With r²SCAN + spin-orbit coupling, we obtain for monoclinic CaCuScSe3 (P21/m) a r2SCAN Eg w/ SOC of 0.57 eV.
Calculations on trigonal CdF6HgZn (P-31c) with r²SCAN + spin-orbit coupling yield a r2SCAN Eg w/ SOC of 2.49 eV.
Calculations on cubic GeNbRh (F-43m) with r²SCAN + spin-orbit coupling yield a r2SCAN Eg w/ SOC of 0.88 eV.
Calculations on beta-Cu2HgI4 with r²SCAN + spin-orbit coupling yield a r2SCAN Eg w/ SOC of 0.75 eV. Measurements on Cu2HgI4 (I-42m) find a band gap of 1.96 eV (film, optical measurement).
Calculations on triclinic C11H10N2O2S2 (P-1) with r²SCAN + spin-orbit coupling yield a r2SCAN Eg w/ SOC of 2.55 eV.
With r²SCAN + spin-orbit coupling, we obtain for KTlWS4 (P21/m) a r2SCAN Eg w/ SOC of 2.07 eV.
With r²SCAN + spin-orbit coupling, we obtain for C18H20Ag2N8 (P-1) a r2SCAN Eg w/ SOC of 2.82 eV.
Calculations on ternary skutterudite Co2Ge3Te3 with r²SCAN + spin-orbit coupling yield a r2SCAN Eg w/ SOC of 0.69 eV. When it is measured, the band gap is 0.77 eV (n-type).
Calculations on triclinic In2SeTe3Zn (P1) with r²SCAN + spin-orbit coupling yield a r2SCAN Eg w/ SOC of 1.09 eV.
With r²SCAN + spin-orbit coupling, we obtain for orthorhombic BeH4Na2 (Pnma) a r2SCAN Eg w/ SOC of 5.03 eV.
With r²SCAN + spin-orbit coupling, we obtain for triclinic C9H13AgBr2N4S (P-1) a r2SCAN Eg w/ SOC of 3.25 eV.
With r²SCAN + spin-orbit coupling, we obtain for monoclinic ordered NaGaTe0.5Se1.5 (C2) a r2SCAN Eg w/ SOC of 2.25 eV.
With r²SCAN + spin-orbit coupling, we obtain for NaYSn2Br8 (P2/m) a r2SCAN Eg w/ SOC of 2.82 eV.
Calculations on hexagonal Bi3Ca5H (P63/mcm) with r²SCAN + spin-orbit coupling yield a r2SCAN Eg w/ SOC of 0.06 eV.
Calculations on triclinic C19H14O3 (P-1) with r²SCAN + spin-orbit coupling yield a r2SCAN Eg w/ SOC of 2.54 eV.
Calculations on Na3Pa2TaN6 (C2/m) with r²SCAN + spin-orbit coupling yield a r2SCAN Eg w/ SOC of 1.60 eV.
Calculations on monoclinic Ba2Bi2O2Se3 (C2/m) with r²SCAN + spin-orbit coupling yield a r2SCAN Eg w/ SOC of 1.19 eV.
With r²SCAN + spin-orbit coupling, we obtain for Na4PdP2S8 (P-1) a r2SCAN Eg w/ SOC of 1.85 eV.
Calculations on triclinic KRbS3Sn (P-1) with r²SCAN + spin-orbit coupling yield a r2SCAN Eg w/ SOC of 2.79 eV.
Calculations on trigonal AgAsMoO6 (P-31c) with r²SCAN + spin-orbit coupling yield a r2SCAN Eg w/ SOC of 0.07 eV.
With r²SCAN + spin-orbit coupling, we obtain for monoclinic CeSe4Zr (C2/m) a r2SCAN Eg w/ SOC of 0.67 eV.
With r²SCAN + spin-orbit coupling, we obtain for LiGa(CO3)2 (R-3) a r2SCAN Eg w/ SOC of 4.57 eV.
Calculations on tetragonal Cl10PbSr4 (I4/m) with r²SCAN + spin-orbit coupling yield a r2SCAN Eg w/ SOC of 4.11 eV.
With r²SCAN + spin-orbit coupling, we obtain for monoclinic BiCl4Ga (C2/c) a r2SCAN Eg w/ SOC of 2.20 eV.
Calculations on KCuO (I4/mmm) with r²SCAN + spin-orbit coupling yield a r2SCAN Eg w/ SOC of 1.59 eV.
Calculations on trigonal AcCs3O8Ta2 (P-3m1) with r²SCAN + spin-orbit coupling yield a r2SCAN Eg w/ SOC of 4.95 eV.
With r²SCAN + spin-orbit coupling, we obtain for monoclinic Mo6O24Rb8Zr (C2/m) a r2SCAN Eg w/ SOC of 4.38 eV.
Calculations on orthorhombic Cu2GeS2Se2Zn (Pmn21) with r²SCAN + spin-orbit coupling yield a r2SCAN Eg w/ SOC of 0.62 eV. In the lab, Cu2GeS2Se2Zn (alloy, I-4) shows a band gap of 1.69 eV (film, external quantum efficiency edge).
Calculations on orthorhombic GeN4SrY2 (Cmcm) with r²SCAN + spin-orbit coupling yield a r2SCAN Eg w/ SOC of 1.45 eV.
With r²SCAN + spin-orbit coupling, we obtain for monoclinic C15H17NO5S2 (P21) a r2SCAN Eg w/ SOC of 2.32 eV.
Calculations on triclinic C14H18ClNO2 (P-1) with r²SCAN + spin-orbit coupling yield a r2SCAN Eg w/ SOC of 3.73 eV.
Calculations on Rb2LiSbF6 (Fm-3m) with r²SCAN + spin-orbit coupling yield a r2SCAN Eg w/ SOC of 4.22 eV.